DFT results

When GeO$_{4}$Si in Cmmm, orthorhombic is calculated with r2SCAN, the calculated bandgap is 3.86 eV.

We ran r2SCAN on Zr2CN in C2/m (+2.4% biaxial strain in the (001) plane) and found that its average volume per atom is 13.0 A^3/atom.

We ran AM05 on B2 AlNi in Pm$\bar{3}$m, cubic and found that its average volume per atom is 11.8 A^3/atom. Experimentally, AlNi (Pm-3m) has a volume of 11.96 Å³/atom (diffraction).

We ran MACE-MPA-0 (machine-learned potential) on Lu2MgSnO6 in P4/mmm and found that its average volume per atom is 12.2 A^3/atom.

When a sheet of GaSe (+4% biaxial strain in its plane) is calculated with r2SCAN, the lowest optical-branch frequency at the BZ center (negative for an imaginary mode) is 55.76 cm-1.

When AlN$_{3}$Zr$_{4}$ in P6$_{3}$/mmc, hexagonal is calculated with SevenNet-l3i5 (machine-learned potential), the formation energy per atom is -1.42 eV atom⁻¹.

We ran PBE on BiNbO$_{6}$Pb$_{2}$ in P4/mmm, tetragonal and found that its density ρ is 8.642 g cm⁻³, its mean nearest-neighbour (NN) spacing is 2.250 angstrom, its cell parameter a is 4.281 angstrom, its lattice parameter c is 8.516 angstrom and its avg. NN distance at the Pb site (12 neighbors) is 3.024 angstrom.

We ran PBE on C$_{5}$Si$_{4}$Sn in P3m1, trigonal and found that its average volume per atom is 11.7 A^3/atom.